Zn4AsPN6 in Cm, No. 8, under biaxial strain of +1% in the (010) plane
functional: MVS
calculated electronic band gap: 2.69 eV

TiWSi in Pmmn, No. 59
functional: SCAN
calculated electronic band gap: 0.00 eV

Pt5Cr in P4/mmm, No. 123
functional: HISS
calculated electronic band gap: 0.00 eV

Ge2STe in Cm, No. 8, (100) in-plane biaxial strain of +1.5%, no out-of-plane cell relaxation
functional: HSE06
calculated electronic band gap: 1.10 eV

Mg4Pt2InAl in P-6m2
functional: HSE06
calculated electronic band gap: 0.00 eV

Ni2SnO4 in Fd-3m, on the lattice of Ni2GeO4
functional: PBEsol+U
calculated electronic band gap: 1.16 eV

Sr4Sb2O in I4mm, No. 107
functional: HSE06
calculated electronic band gap: 1.55 eV

Cu4Li3NaS4 in C2/m, No. 12
functional: PBEsol
calculated electronic band gap: 0.69 eV

PbSn2GeSe2Te2 in Pm, No. 6, under biaxial strain of +0.8% in the (001) plane
functional: HSE06
calculated electronic band gap: 0.68 eV

CuSiO3 in Pmma, +1.5% uniaxial strain along [010]
functional: HSE06+D3(BJ)
remark: not the ground state
calculated electronic band gap: 3.85 eV
observed: unstrained CuSiO3 (dehydrated dioptase, R-3): band gap 3.52 eV (powder, 300 K, UV-VIS reflectance)

Ga4Pt3Y in P4/mmm, No. 123
functional: HSE06
calculated electronic band gap: 0.00 eV

wurtzite BeTe in P63mc, +1.5% biaxial strain in the (11-20) plane, other dimensions held
functional: GW (G₀W₀@r²SCAN)
calculated electronic band gap: 3.23 eV
observed: unstrained BeTe (zinc blende, F-43m): band gap 2.8 eV (300 K, indirect, optical reflection)

BiLi4K2Sb in Pmm2, No. 25, uniaxial strain ε = -0.75% along [001]
functional: WC
calculated electronic band gap: 0.57 eV

GaNiPt2 in P4/mmm, No. 123, [001]–[100] shear strain: +2.25%
functional: r2SCAN
calculated electronic band gap: 0.00 eV

Ti4SiC2As in P-6m2, No. 187
functional: HISS+SOC
calculated electronic band gap: 0.00 eV

SrNiAuCd in R3m, +4.5% biaxial strain in the (11-20) plane
functional: HISS
calculated electronic band gap: 0.00 eV

Hg2SnGeAsP3 in P1
functional: HSE06
calculated electronic band gap: 0.38 eV

TiSi3C4 in P3m1, No. 156, uniaxial strain ε = +1.6% along [0001]
functional: r2SCAN
calculated electronic band gap: 1.05 eV

AlClI2 in P1, No. 1
functional: HSE06+D3(BJ)
calculated electronic band gap: 3.24 eV

B5N2As3 in Imm2, No. 44
functional: r2SCAN
calculated electronic band gap: 0.28 eV

PdZr2Si2 in C2/m, No. 12
functional: HSE12
calculated electronic band gap: 0.00 eV

VNi2AgS4 in P-42m, No. 111, uniaxial strain ε = +1.2% along [110]
functional: PBEsol+DMFT
calculated electronic band gap: 0.00 eV

Cd5Se3Te2 in R3m, No. 160, uniaxial strain ε = -1.5% along [0001]
functional: PBEsol
calculated electronic band gap: 0.16 eV
observed: CdSe0.6Te0.4 (hexagonal, P63mc): band gap 1.55 eV (film, optical absorption)

Cd2Sn2As2BiSb in C2, No. 5, 2 GPa
functional: rMS-RPBEl
remark: doubtful: the gap is so narrow that the bands may be crossed or inverted
calculated electronic band gap: 0.04 eV